First-principles data

Sn2Pd2Nd (P4/nmm), (100) surface / r2SCAN / surface energy γ: 1.03 J/m2
Ti4MgN5 (I4/m) / r2SCAN / ΔHf: -1.81 eV per atom
InAu (Pm-3m) / r2SCAN / root-mean-square band velocity at EF: 13.76 10⁵ m/s / plasma frequency ωp along a: 9.48 eV / plasma frequency along the b axis: 9.48 eV / ωp,c: 9.48 eV
Sr3IrC3N3 (P63/m) / r2SCAN / r2SCAN Boltzmann-transport lattice thermal conductivity κl along the best-conducting direction at 300 K: 3.20 W m-1 K-1
Ti2C (R-3m) / r2SCAN / total magnetic moment per atom: 0.00 Bohr magnetons per atom
TlCaPO4·6H2O (Pmn21) / an optimally tuned hybrid with spin-orbit coupling / calculated electronic band gap: 7.35 eV
CdNa6Cl8 (Fm-3m), (110) surface / r2SCAN / surface energy γ: 0.31 J/m2
In3Pd2La3 (P-62m) / r2SCAN / atomic volume: 26.6 Å^3/atom
ordered Hg0.75Cd0.25Te (P-43m) / r2SCAN / atomic volume: 35.4 Å^3/atom
CrScOS2 (Pnma) / an independent-particle absorption spectrum (r2SCAN, shifted to HSE06's gap) / IPA birefringence Δn(0) in the static limit: 0.220 / n(0) (IPA): 2.80 / high-frequency dielectric constant ε∞ in the independent-particle approximation: 7.86 / theoretical maximum solar cell efficiency for a film 50 nm thick: 6.3 % / calculated offset of the absorption edge above Eg: 0.29 eV
AgLaOS (P4/nmm) / r2SCAN / atomic volume: 18.8 Å^3/atom; vs measured: volume 18.74 Å³/atom (diffraction)
Gd4CaO7 (P-1) / r2SCAN / crystal density: 7.23 g/cc / decomposition energy ΔEd (compound minus competing phases): 38 meV atom⁻¹ / cohesive energy per atom: 6.77 eV per atom
TiGdSbO6 (P312) / r2SCAN+U (remark: the magnetic order is undecided) / total magnetic moment per atom: 0.78 Bohr magnetons per atom
CoMg2Sc2 (I4/mmm) / Meep, on r2SCAN+rVV10 / wire grid polarizer contrast ratio at 248 nm: 17.7 dB / transmittance of the wire-grid polariser at a wavelength of 248 nm: 45 %
TaBaS3 (P63/mmc), (21-30) surface / r2SCAN / surface energy γ: 0.34 J/m2
IrZr2 (I4/mcm), (332) surface / r2SCAN / vacuum work function: 3.84 eV
CrNb4Si3 (I4/mcm), (411) surface, ISPIN = 1 / PBEsol / vacuum work function: 4.22 eV
GaTlSe3 (P21/c) / HSE06 / calculated electronic band gap: 2.23 eV
ZrBaN2 (P4/nmm) / r2SCAN+rVV10 / crystal density: 5.88 g/cc / decomposition energy ΔEd (compound minus competing phases): -135 meV atom⁻¹ / cohesive energy per atom: 6.03 eV per atom
BiSb3F20 (C2) / HSE06 with spin-orbit coupling where it matters, over all directions / electron effective mass m*: 2.73 mₑ
Fe3Ge (Pm-3m), double counting: fixed, bands: r2scan, kelvin: 600, wavelength: 5000 / r2SCAN+DMFT at 600 K with a fixed double counting / Eg from paramagnetic DMFT optics: 0.0 eV / R(5000 nm) from DMFT: 85 % / α_DMFT(λ = 5000 nm): 30.2 per μm / DMFT optical conductivity integrated up to 0.5 eV, normalized to the band-structure value: 58 % / DMFT solar absorptance of a flat surface: 38.9 % / light transmittance τv (metal film, thickness 10 nm, DMFT): 22 %
ordered HgTe0.2S0.8 (P3m1), (11-22) surface / r2SCAN+rVV10 / surface energy γ: 0.30 J/m2
Pt7Mn (Fm-3m), (211) surface / r2SCAN / surface energy γ: 1.99 J/m2
tetragonal InTlTe2 (I4/mcm) / HSE06 / calculated electronic band gap: 0.94 eV; vs measured: band gap 0.86 eV (indirect)